{"formula": "Co2MoTa", "sg": "Cmmm", "case": "[001], [100] shear strain component = +1.2%", "xc": "PBEsol", "nearest-neighbor distance averaged over all atoms [Å]": 2.616, "shortest center-to-vertex distance in the Ta coordination polyhedron [Å]": 2.616, "d_max from Ta to its first coordination shell [Å]": 2.693}
{"formula": "PbTe2Zn", "sg": "R-3m", "case": "fixed CdZnTe2 cell", "xc": "LDA", "electronic DOS in a window of about ±0.2 eV centered on the Fermi energy [states/eV per atom]": 0.266, "mean Fermi velocity ⟨vF⟩ [10⁵ m/s]": 7.720}
{"formula": "germanium monosulfide", "sg": "Cmcm", "experiment": "GeS (orthorhombic layered, Pnma): hole mass 1.59 m_e (along b, 77 K, ARPES)", "xc": "r²SCAN+rVV10", "hole conductivity effective mass (directional harmonic mean) [m₀]": 0.134}
{"formula": "IScSe2Sn", "sg": "I-4m2", "case": "uniaxially strained by +3% along [001], zero transverse strain", "xc": "PBE", "energy difference ΔE with respect to the unstrained lattice [meV/atom]": 6.211, "uniaxial stress σ (positive in tension) [GPa]": 1.932}
{"formula": "wurtzite InSb", "sg": "P63mc", "case": "+1% biaxial strain in the (10-10) plane", "experiment": "InSb (P63mc): a = 4.571, c = 7.522 Å (nanostructure, X-ray diffraction); unstrained InSb (F-43m): density 5.77 g/cm³ (300 K)", "xc": "PBE", "cell parameter along the c axis [Å]": 7.777, "mass density [g/cm^3]": 5.310, "nearest-neighbor distance averaged over all atoms [Å]": 2.875, "shortest center-to-vertex distance in the Sb coordination polyhedron [Å]": 2.875, "d_max from Sb to its first coordination shell [Å]": 2.901, "strain component in the direction normal to (10-10) [%]": -0.692}
{"formula": "SnCdSe2", "case": "sheet, +3% uniaxial strain along a shortest lattice vector, other dimensions held", "xc": "r²SCAN+D3(BJ)", "conduction-band effective mass [m₀]": 0.33}
{"formula": "Co7Ge6Ti4", "sg": "Im-3m", "case": "[110], [001] shear strain component = +6.75%", "xc": "PBEsol", "nearest-neighbor distance averaged over all atoms [Å]": 2.395, "shortest center-to-vertex distance in the Ti coordination polyhedron [Å]": 2.605, "d_max from Ti to its first coordination shell [Å]": 2.803}
{"formula": "Pb2Si3C4Ge", "sg": "P3m1", "xc": "SevenNet-l3i5 (machine-learned potential)", "remark": "doubtful: it includes the strain energy of another functional's geometry", "ΔEf [eV/atom]": 0.36}
{"formula": "AlBiS3", "sg": "R3c", "case": "1 GPa", "xc": "PBEsol", "calculated E_gap [eV]": 1.26}
{"formula": "tantalum disulfide", "sg": "Pa-3", "experiment": "TaS2 (Fmm2): volume 35.06 Å³/atom (diffraction)", "xc": "PBE+D3(BJ)", "mean atomic volume [A^3/atom]": 18.2}
{"formula": "CN3V4", "sg": "P3m1", "xc": "optB88-vdW", "electronic DOS in a window of about ±0.2 eV centered on the Fermi energy [states/eV per atom]": 0.770}
{"formula": "H4NiZn2", "sg": "Cmmm", "xc": "PET-OMat-S (machine-learned potential)", "ΔEf [eV/atom]": 0.14}
{"formula": "CdS6Si2Zn", "sg": "R3", "xc": "PBEsol", "mean atomic volume [A^3/atom]": 18.4}
{"formula": "SrBeTiPb2", "sg": "P4/nmm", "case": "+1.5% biaxial strain in the (001) plane", "xc": "PBEsol", "spin polarisation near the Fermi level [%]": -7.44}
{"formula": "CFKO3Sr", "sg": "P-6m2", "case": "under uniaxial strain of +1.5% in the [0001] direction", "xc": "PBE", "remark": "doubtful", "hole conductivity effective mass (directional harmonic mean) [m₀]": 1.989}
{"formula": "scandium thiophosphate", "sg": "I-4", "xc": "PET-OMAD-S (machine-learned potential)", "remark": "doubtful: it relaxed to a cell whose proportions differ from the given one's by over 8%", "lowest q = 0 optical phonon frequency ν_opt (minus sign if imaginary) [1/cm]": 96.92}
{"formula": "α-quartz silica", "sg": "P3221", "case": "+2% (0001) biaxial strain", "experiment": "unstrained SiO2 (P3221): volume 12.56 Å³/atom (diffraction)", "xc": "PBEsol", "mean atomic volume [A^3/atom]": 13.4}
{"formula": "N2ScY", "sg": "C2/m", "case": "(001) in-plane biaxial strain of +3%, no out-of-plane cell relaxation", "xc": "PBEsol", "nearest-neighbor distance averaged over all atoms [Å]": 2.296, "shortest center-to-vertex distance in the N coordination polyhedron [Å]": 2.248, "d_max from N to its first coordination shell [Å]": 2.464}
{"formula": "zinc-blende indium phosphide", "case": "under uniaxial strain of -3% in the [110] direction", "experiment": "unstrained InP (zincblende, F-43m): density 4810 kg/m³ (298 K)", "xc": "PBE", "mass density [g/cm^3]": 4.646, "nearest-neighbor distance averaged over all atoms [Å]": 2.560, "shortest center-to-vertex distance in the In coordination polyhedron [Å]": 2.560, "d_max from In to its first coordination shell [Å]": 2.577, "mean lateral strain ε_lat [%]": 0.789}
{"formula": "ordered Si0.5Sn0.5", "sg": "P63/mmc", "xc": "PBEsol", "mean atomic volume [A^3/atom]": 21.9}
{"formula": "Ga2GeO7Si", "sg": "Cm", "xc": "r²SCAN+D3(BJ)-ATM", "conduction-band effective mass [m₀]": 0.35}
{"formula": "LiO3Sn", "sg": "P4mm", "xc": "PBE", "electronic DOS in a window of about ±0.2 eV centered on the Fermi energy [states/eV per atom]": 0.702}
{"formula": "ordered InP0.2As0.8", "sg": "I-4", "xc": "SevenNet-0 (machine-learned potential)", "isotropic shear modulus μ (Hill approximation) [GPa]": 18.37, "polycrystalline Young's modulus (Hill) [GPa]": 48.39, "elastic modulus C11 [GPa]": 66.23, "elastic modulus C12 [GPa]": 31.84, "elastic modulus C13 [GPa]": 34.07, "elastic modulus C33 [GPa]": 64.13}
{"formula": "ordered In0.75Ga0.25As", "sg": "P-43m", "xc": "PET-OMat-S (machine-learned potential)", "ΔEf [eV/atom]": -0.25}
{"formula": "Hf2O7Pb3", "sg": "I4/mmm", "xc": "LAK", "hole conductivity effective mass (directional harmonic mean) [m₀]": 0.597}
{"formula": "wurtzite gallium nitride", "case": "uniaxially strained by -1.5% along [0001], zero transverse strain", "experiment": "unstrained GaN (wurtzite, P63mc): static permittivity 10 (average)", "xc": "PBEsol", "static dielectric constant ε0": 10.2}
{"formula": "LuO7ScSi2", "sg": "C2", "xc": "MACE-MPA-0 (machine-learned potential)", "ΔEf [eV/atom]": -3.39}
{"formula": "C3Ge5", "sg": "P-43m", "case": "under uniaxial strain of -2% in the [001] direction", "xc": "PET-OMat-S (machine-learned potential)", "lowest q = 0 optical phonon frequency ν_opt (minus sign if imaginary) [1/cm]": 137.4}
{"formula": "AlInO6Sc2", "sg": "R3", "case": "+1.5% (0001) biaxial strain", "xc": "LAK", "hole conductivity effective mass (directional harmonic mean) [m₀]": 1.436}
{"formula": "As4OSe", "sg": "Pc", "case": "1 GPa", "xc": "rev-vdW-DF2", "d_max from O to its first coordination shell [Å]": 1.728, "ΔV/V0 [%]": -2.601}
{"formula": "NbO4Ru", "sg": "Cmmm", "case": "(001) in-plane biaxial strain of +2.4%, no out-of-plane cell relaxation", "xc": "PBE", "calculated E_gap [eV]": 0.00}
{"formula": "As2B3Sb", "sg": "P3m1", "xc": "GW (G₀W₀@PBE)", "calculated Eg (direct) [eV]": 2.258}